Simulation summary

We ran SevenNet-l3i5 (machine-learned potential) on monoclinic Ta6CP5 (P2/m, monoclinic) (remark: without LO-TO splitting) and found that its top optical phonon is 606 cm-1.

When RbLaS2 (R-3m) (+2.4% biaxial strain in the (10-10) plane, other dimensions held) is calculated with PBEsol (remark: without LO-TO splitting), the top optical phonon is 229 cm-1.

We ran PBEsol on cubic NiCo2Te4 (Fd-3m, cubic) (remark: without LO-TO splitting) and found that its top optical phonon is 251 cm-1.

We ran PET-OMAD-S (machine-learned potential) on rhombohedral LaGaO3 (R-3c, rhombohedral) (remark: without LO-TO splitting) and found that its top optical phonon is 665 cm-1.

When Bi5Sb3S12 (Pm) is calculated with PET-OMAD-S (machine-learned potential) (remark: without LO-TO splitting), the top optical phonon is 297 cm-1.

We ran rigid-ion Morse (force field) on monoclinic SnGeSiO6 (P2, monoclinic) (remark: without LO-TO splitting) and found that its top optical phonon is 1049 cm-1.

We ran PBE on cubic RuSi2 (Fm-3m, cubic) (remark: without LO-TO splitting) and found that its top optical phonon is 246 cm-1.

Experiment gives InSb (F-43m) a highest zone-centre phonon of 184.8 cm⁻¹. When zinc-blende InSb is calculated with PBEsol (remark: without LO-TO splitting), the top optical phonon is 173 cm-1.